DFT results

In the lab, Ca2BN2Cl (orthorhombic) shows a density of 2.5 g/cm³ (from X-ray cell). In the lab, Ca2BN2Cl (Pnma) shows a band gap of 3.99 eV (powder, diffuse reflectance).
Q: What does r2SCANh give for Ca2BN2Cl (R-3m)?
A: The computed least direct gap is 4.54 eV, the density is 2.44 g/cm³ and the energy above competing phases is -47 meV/atom.

Q: What does r2SCAN give for Cs2PoO3 (P63)?
A: The magnetic moment is 0.00 μB per atom.

Task: estimate the HSE06 result for LaBiOSe₂ (P3̄m1, #164).
Answer: computed least direct gap 1.82 eV

Q: What does r2SCAN give for Ti₃Tc (Fm3̄m, #225) (without spin polarization)?
A: The volume is 15.8 Å³ per atom.

Task: estimate the r2SCAN result for GdAlSi (P6̄m2, #187).
Answer: density 5.75 g/cm³, energy above competing phases 14 meV/atom, cohesive energy 4.74 eV/atom and states at Fermi level 0.17 per eV per atom

Q: What does r2SCAN give for Mo3Si2N6 (P-3m1)?
A: The magnetic moment is 0.00 μB per atom.

Q: What does HSE06 give for caustic potash (KOH) (R3m, #160)?
A: The computed band gap is 5.38 eV.

Task: estimate the r2SCAN result for V₄Al (I4/m, #87).
Answer: density 5.44 g/cm³, cohesive energy 4.67 eV/atom and states at Fermi level 0.83 per eV per atom

Task: estimate the r2SCAN result for Sr(N3)2 (Fd-3m).
Answer: magnetic moment 0.00 μB per atom

Q: What does r2SCAN give for Mn3Ac2O9 (P-3m1)?
A: The magnetic moment is 0.00 μB per atom.

Task: estimate the r2SCAN result for L21 Ni₂MnGe.
Answer: largest atomic moment 3.68 μB, magnetisation 1.06 T, size of the spin polarisation at Fermi level 21 % and lead of parallel spins over the best other order 82 meV per magnetic atom

Task: estimate the r2SCAN+rVV10 result for CsNaPtP₂ (Cmcm, #63).
Answer: density 5.51 g/cm³, energy above competing phases 34 meV/atom and cohesive energy 3.66 eV/atom

Task: estimate the r2SCAN+U result for CuCoMnF₆ (C2/c, #15).
Answer: magnetic moment 0.78 μB per atom

Task: estimate the HSE06 result for K₂Ag₂SiTe₄ (P2/c, #13).
Answer: computed least direct gap 2.03 eV

Task: estimate the r2SCAN+rVV10 result for Co₂PoI₅ (P1, #1).
Answer: formation energy -0.13 eV per atom

Q: What does HSE06 give for Y₂Se₂S (Pmmm, #47)?
A: The computed least direct gap is 2.40 eV, the density is 4.29 g/cm³ and the energy above competing phases is 22 meV/atom.

Task: estimate the r2SCAN result for ZnMnF₄ (I4₁md, #109).
Answer: magnetic moment 0.00 μB per atom

Task: estimate the r2SCAN result for YIr2Ga3 (P6/mmm).
Answer: density 10.93 g/cm³, cohesive energy 5.17 eV/atom and states at Fermi level 0.59 per eV per atom

Task: estimate the PBE result for VBeAl2 (P4/nmm).
Answer: bulk modulus 123 GPa

Task: estimate the HSE06+D3 result for K₂BiO₂Cl (P2/c, #13).
Answer: computed band gap 2.96 eV

Q: What does PBE give for AlCr₂O₅ (C2/c, #15)?
A: The shear modulus is 112 GPa and the Young's modulus is 283 GPa.

Task: estimate the r2SCAN result for RbAs₃F₁₀ (Cm, #8).
Answer: computed band gap 4.99 eV

Task: estimate the r2SCAN result for LiTaS₃ (C2/m, #12).
Answer: density 5.36 g/cm³ and cohesive energy 4.85 eV/atom

Q: What does r2SCAN give for Mn5Si3-type Y₅Si₃?
A: The formation energy is -0.78 eV per atom.